Simulation summary

DFT-PBEsol run on monoclinic Ti2ZrMoC4 (C2/m, monoclinic) finished: elastic-constant Debye temperature TD = 821.1 K
DFT-r2SCAN run on orthorhombic Ba3SiO (Imma, orthorhombic) finished: elastic-constant Debye temperature TD = 187.6 K
DFT-HSE06 run on trigonal Ca2CN2H2 (P-3m1, trigonal) finished: elastic-constant Debye temperature TD = 465.2 K
DFT-PBEsol run on MgMoIr2 (P4/mmm) finished: elastic-constant Debye temperature TD = 394.1 K
DFT-PBEsol run on tetragonal SrEu4Ag5 (P4/mmm, tetragonal), on the lattice of SrCa4Ag5 finished: elastic-constant Debye temperature TD = 178.7 K
DFT-PBEsol run on V3Si5Ge (C2) finished: elastic-constant Debye temperature TD = 747.2 K
DFT (LDA) run on trigonal Ba2GeTe3 (P-3m1, trigonal) finished: elastic-constant Debye temperature TD = 198.9 K
PBE0-1/3 run on triclinic Na2Mo2O7 (P-1, triclinic) finished: elastic-constant Debye temperature TD = 256.5 K
DFT-PBEsol run on NiMo5 (Cmmm) finished: elastic-constant Debye temperature TD = 360.6 K
DFT-HSE06 run on tetragonal ordered Sn0.2Si0.8 (I41/amd, tetragonal) finished: elastic-constant Debye temperature TD = 472.4 K
DFT-PBEsol run on GdCN2F (Cmcm) finished: elastic-constant Debye temperature TD = 412.5 K
DFT-HSE06 run on rhombohedral ZnSe (R3m, rhombohedral) finished: elastic-constant Debye temperature TD = 275.0 K; vs expt.: ZnSe (F-43m): Debye temperature = 273 K
DFT-PBEsol run on monoclinic InAg2SnBi (C2/m, monoclinic) finished: elastic-constant Debye temperature TD = 132.2 K
DFT-r2SCAN run on Fe3As (Pm-3m) finished: elastic-constant Debye temperature TD = 415.8 K
DFT-r2SCAN run on hexagonal RbYbS2 (P63/mmc, hexagonal) finished: elastic-constant Debye temperature TD = 273.0 K
PET-OMAD-S (machine-learned potential) run on InAl7N2P6 (Pmm2) finished: elastic-constant Debye temperature TD = 493.8 K
DFT-HSE06 run on Ag2CuAl (P4/mmm), on the lattice of Ni2CuAl finished: elastic-constant Debye temperature TD = 392.1 K
DFT-r2SCAN run on tetragonal Ir2CuAl (P4/mmm, tetragonal) finished: elastic-constant Debye temperature TD = 383.6 K
optB88-vdW run on tetragonal ordered Mg0.25Zn0.25Hg0.5Te (I-42m, tetragonal) finished: elastic-constant Debye temperature TD = 149.8 K
DFT-r2SCAN run on monoclinic Pd2Ni3In2 (C2/m, monoclinic) finished: elastic-constant Debye temperature TD = 272.9 K
DFT-PBEsol run on tetragonal LiIn3As2S2 (P-4m2, tetragonal) finished: elastic-constant Debye temperature TD = 241.7 K
DFT-r2SCAN run on kotulskite (PdTe) (P63/mmc, hexagonal) finished: elastic-constant Debye temperature TD = 179.2 K; vs expt.: Debye temperature = 213 K (NiAs-type hexagonal, single crystal, calorimetric, low-temperature specific heat)
DFT-PBEsol run on orthorhombic CoRu2 (Cmcm, orthorhombic), on the lattice of CoNi2 finished: elastic-constant Debye temperature TD = 712.0 K
DFT-r2SCAN run on orthorhombic Ag3PSe4 (Pmn21, orthorhombic) finished: elastic-constant Debye temperature TD = 172.0 K
DFT-r2SCAN run on CdSnTe2 (P4/mmm) finished: elastic-constant Debye temperature TD = 204.6 K
DFT-r2SCAN run on tetragonal ordered Sc0.6Ga0.4N (I-4m2, tetragonal) finished: elastic-constant Debye temperature TD = 526.5 K
N12 run on trigonal SrCaMgH6 (P3m1, trigonal) finished: elastic-constant Debye temperature TD = 588.7 K
DFT (LDA) run on 3R-CaSi2 (R-3m, rhombohedral) finished: elastic-constant Debye temperature TD = 534.0 K
DFT-r2SCAN run on tetragonal Ga2CS (I-42d, tetragonal), on the lattice of Al2CS finished: elastic-constant Debye temperature TD = 516.1 K
GFN1-xTB (tight binding) run on orthorhombic Ga3AlNP3 (Pmm2, orthorhombic) finished: elastic-constant Debye temperature TD = 406.3 K
DFT-r2SCAN run on monoclinic CaCdAs (C2/m, monoclinic), on the lattice of CaZnAs finished: elastic-constant Debye temperature TD = 245.0 K
DFT-r2SCAN run on orthorhombic MgMn2SSe2 (Imm2, orthorhombic), on the lattice of MgZn2SSe2 finished: elastic-constant Debye temperature TD = 208.7 K